Task: estimate the HSE06 hybrid DFT result for tetragonal RhTaO$_{4}$ (I4$_{1}$md).
Answer: volume 11.1 Å³/atom

Task: estimate the r2SCANh result for rhombohedral Ti$_{2}$TaPo(PO$_{4}$)$_{6}$ (R3).
Answer: volume 13.8 Å³/atom

Task: estimate the r2SCAN meta-GGA result for KBeSiH5 (C2/m).
Answer: volume 15.1 Å³/atom

Task: estimate the r2SCAN meta-GGA result for tetragonal HfZr$_{2}$Si$_{2}$ (P4/mbm).
Answer: volume 18.5 Å³/atom

Q: What does r2SCAN meta-GGA give for orthorhombic aluminium chromate (Al$_{2}$Cr$_{3}$O$_{12}$) (Pbcn)?
A: The volume is 11.3 Å³/atom.

Q: What does r2SCAN meta-GGA give for trigonal Sr$_{6}$HfZr$_{2}$Ge$_{2}$SiO$_{18}$ (P$\bar{3}$)?
A: The volume is 12.1 Å³/atom.

Q: What does r2SCAN meta-GGA give for trigonal Ba$_{6}$Sr$_{4}$V$_{6}$O$_{25}$ (P3)?
A: The volume is 17.1 Å³/atom.

Q: What does r2SCAN meta-GGA give for hexagonal Fe$_{4}$GaBi (P$\bar{6}$2m)?
A: The volume is 16.6 Å³/atom.

Task: estimate the r2SCAN+rVV10 result for Na5(CN2)2 (C2/m).
Answer: volume 14.5 Å³/atom

Task: estimate the r2SCAN meta-GGA result for tetragonal Ba$_{8}$Nb$_{8}$C$_{7}$N$_{8}$ (P$\bar{4}$m2).
Answer: volume 18.1 Å³/atom

Task: estimate the r2SCAN meta-GGA result for orthorhombic Ni$_{8}$Cu$_{3}$ZnGa$_{2}$Ge$_{5}$ (Amm2).
Answer: volume 13.1 Å³/atom

Task: estimate the r2SCAN meta-GGA result for trirutile magnesium antimonate.
Answer: volume 11.2 Å³/atom
When MgSb2O6 (P42/mnm) is measured, the volume is 10.97 Å³/atom (diffraction).